First-principles data

crystal & space group & case & theory & result & expt. \\
\hline
GeSi3 & P3m1 & Al substituting for Si (site 3 of 6), 1 in 24 & MS0 & calculated widest DOS gap near the Fermi level E$_F$ 0.869 eV; calculated electronic gap between occupied and empty levels 0.000 eV & - \\
zinc-blende ZnSe & No. 216 & Fe$_\text{Zn}$, 1 of 27 replaced & PBEsol & calculated widest DOS gap near the Fermi level E$_F$ 0.645 eV; calculated electronic gap between occupied and empty levels 0.000 eV & undoped ZnSe (F-43m): band gap 2.7 eV (bulk) \\
SnGe$_2$Si$_3$N$_8$ & No. 160 & - & DD-RSH-CAM & calculated widest DOS gap near the Fermi level E$_F$ 4.395 eV; calculated electronic gap between occupied and empty levels 4.395 eV & - \\
Zr$_2$TiGeO$_8$ & No. 65 & N$_\text{O}$ (next to 1 Ge and 2 Zr), 1 of 32 replaced & r2SCAN & calculated widest DOS gap near the Fermi level E$_F$ 1.411 eV; calculated electronic gap between occupied and empty levels 1.411 eV & - \\
In$_2$CrAlO$_6$ & No. 146 & Hg$_\text{Al}$, 1 of 4 replaced & r2SCAN & calculated widest DOS gap near the Fermi level E$_F$ 1.255 eV; calculated electronic gap between occupied and empty levels 0.000 eV & - \\
Al$_7$PAs$_6$ & No. 8 & Si$_\text{As}$ (site 6 of 6), 1 of 18 replaced & LDA & calculated widest DOS gap near the Fermi level E$_F$ 1.176 eV; calculated electronic gap between occupied and empty levels 0.000 eV & - \\
cadmium metastannate & No. 62 & Ga$_\text{Sn}$, 1 of 8 replaced & HSE06 & calculated widest DOS gap near the Fermi level E$_F$ 2.077 eV; calculated electronic gap between occupied and empty levels 0.368 eV; M$_{tot}$ per cell 1 μB; highest spin magnetic moment among all atomic sites 0.247 μB & undoped CdSnO3 (Pnma): band gap 3.0 eV (powder) \\
Ga$_8$B$_8$P$_{11}$TeSb$_4$ & No. 1 & - & r2SCAN & calculated widest DOS gap near the Fermi level E$_F$ 0.644 eV; calculated electronic gap between occupied and empty levels 0.000 eV & - \\